Compound	Symmetry	Case	Functional	Result	measured
Hf₃NZr₆(001) surface	Cmc2₁	-	DFT-r2SCAN	surface energy 2.0 J/m2	-
LuMoO₄	P1̄	-	DFT-HSE06	calculated Eg^dir 2.29 eV	-
WZ AsIn	-	-	r2SCAN+rVV10	D_calc 5.60 g cm⁻³; energy relative to the most stable decomposition products 7 meV atom⁻¹; atomization energy per atom 3.21 eV per atom	AsIn (F-43m): density = 5.66 g/cm³ (given as specific gravity), cohesive energy = 3.1 eV per atom (298 K)
CaEu4O5	I4/m	-	DFT-r2SCAN	K0 106 GPa	-
Ca₇CdO₃₂Zr₁₂	Cm	-	DFT-r2SCAN	volume 14 Å^3/atom	-
Br₈In₆Sn	R3̄	-	r2SCAN+rVV10	calculated Eg^dir 2.45 eV	-
ordered YSe₀.₅S₀.₅	R3m	-	DFT-PBEsol	E_f -2.0 eV per atom	-
GeHfO₄	I4₁/amd	neutral missing O atom	DFT-HSE06	ΔM_tot per vacancy 0.00 μB	-
MnN₃Zr₂	C2/m	-	DFT-r2SCAN	shear elastic modulus 129 GPa; elastic modulus (E) 325 GPa	-
Hg₅Lu	Cmmm	-	DFT-r2SCAN	volume 23 Å^3/atom	-
GeMg₂P₄Sn	I4̄	-	r2SCAN+rVV10	E_f -0.4 eV per atom	-
AlGa₂Ge₅Ti₄	I4̄m2	Be interstitial	DFT-r2SCAN	binding energy Eb of one inserted Be atom -0.57 eV; ΔV on adding one Be atom 9.9 Å3; total magnetic moment of the cell with one extra Be atom relative to the pristine cell 0.00 μB	-
O₅Sc₂Se(100) surface	P2₁/c	-	DFT-r2SCAN	surface energy 0.6 J/m2	-
Ba₃H₅I	R3m	-	r2SCAN+rVV10	shear elastic modulus 15 GPa; elastic modulus (E) 39 GPa	-
O₄SnTi(001) surface	Pmn2₁	-	DFT-r2SCAN	surface energy 1.2 J/m2	-
Ba₂Ir₃O₈	C2/m	-	DFT-r2SCAN	shear elastic modulus 34 GPa; elastic modulus (E) 94 GPa	-
LiSbSc	P4/nmm	-	r2SCAN+rVV10	E_f -0.7 eV per atom	-
CdTe₃Zn₂	Cc	-	DFT-HSE06	E_f -0.6 eV per atom	-
Hf₃N₅Th(131) surface	Cmcm	-	DFT-r2SCAN	surface energy 1.6 J/m2	-
Cr₂O₄Si	Fddd	neutral missing O atom	DFT-r2SCAN	ΔM_tot per vacancy 0.00 μB	-
CaP₂Si	P4₁2₁2	-	the study of doping limits (r2SCAN, against HSE06's band edges)	EC − EF at the n-type doping limit 0.31 eV; VBM-referenced Fermi energy at the hole-doping limit 0.30 eV	-
Bi₄O₁₂Si₃	I4̄3d	-	DFT-HSE06	calculated Eg^dir 5.39 eV; calculated band gap with SOC 4.72 eV	optical gap = 4.35 eV (single crystal, transmission cut-off wavelength)
Ge₅Ti₆	Ibam	-	r2SCAN, quasi-harmonic to first order	coefficient of linear thermal expansion parallel to c at room temperature from DFT with the r2SCAN functional 15.8 10⁻⁶/K	-
AlPd₂Pr	Pnma	-	DFT-r2SCAN	D_calc 8.07 g cm⁻³; energy relative to the most stable decomposition products -5 meV atom⁻¹; Fermi-level density of states 0.48 per eV per atom	-
Al₄Fe₃Mn₂	P3̄m1	-	DFT-r2SCAN	magnetization M 1.5 μB/atom	-
Zr4TiC5	R-3m	(10-110) surface, slab: large	DFT-r2SCAN	r²SCAN adsorption energy of F -0.913 eV	-
BaGa₂Mg₅(010) surface	Immm	-	DFT-r2SCAN	electron work function 3.2 eV	-
Bi₂Ca₄O₉	P3̄c1	-	DD-RSH-CAM with spin-orbit coupling	calculated smallest vertical gap relative to the band gap Eg, both from DD-RSH-CAM 0.00 eV	-
Cu16Zn8Sn7NbS32	Cm	-	r2SCANh	D_calc 4.57 g cm⁻³; energy relative to the most stable decomposition products 26 meV atom⁻¹	-
Ba₄OSb₂(001) surface	I4mm	-	DFT-r2SCAN	surface energy 0.4 J/m2	-
GeHf(121) surface	Immm	-	DFT-r2SCAN	electron work function 4.0 eV	-
CoGdSi	P4/nmm	-	DFT-r2SCAN	E_f -0.7 eV per atom	-